First-principles data

When alpha-Mg (ε_biax = +1.5% in the (10-10) plane) is calculated with DFT (PBEsol), the lowest optical phonon at the zone centre (negative if imaginary) is 121.9 cm⁻¹.
When half-Heusler ScNiBi (F-43m) (-2.4% biaxial strain in the (001) plane) is calculated with DFT (PBE), the lowest optical phonon at the zone centre (negative if imaginary) is 170.9 cm⁻¹.
When NbHfSi2 (Pmmm, #47) is calculated with PET-OMat-S (machine-learned potential), the lowest optical phonon at the zone centre (negative if imaginary) is -84.71 cm⁻¹.
When rutile TiO2 (P42/mnm) (-2.4% uniaxial strain along [001]) is calculated with DFT (PBE), the lowest optical phonon at the zone centre (negative if imaginary) is 50.09 cm⁻¹, the mean electronic relative permittivity is 7.754 and the long-wavelength refractive index (mean over directions) is 2.785. In the lab, unstrained TiO2 (P42/mnm) shows an electronic permittivity of 6.34 (average over crystal directions). In the lab, unstrained TiO2 (rutile, P42/mnm) shows a refractive index of 2.75 (mean index).
When Lu3NTe3 (P-62m, #189) is calculated with DFT (PBE), the lowest optical phonon at the zone centre (negative if imaginary) is 45.87 cm⁻¹.
We ran PET-OMat-S (machine-learned potential) on RbN2 (I4/mmm, #139) (ε_biax = +1.5% in the (100) plane) and found that its lowest optical phonon at the zone centre (negative if imaginary) is 139.9 cm⁻¹.
We ran DFT (PBE) on Pb2SbI (P4/mmm) and found that its lowest optical phonon at the zone centre (negative if imaginary) is -49.81 cm⁻¹.
When InSc3N4 (C2/m, #12) (at a pressure of 1.5 GPa) is calculated with DFT (PBE), the lowest optical phonon at the zone centre (negative if imaginary) is 131.2 cm⁻¹, the mean electronic relative permittivity is 9.651 and the long-wavelength refractive index (mean over directions) is 3.107.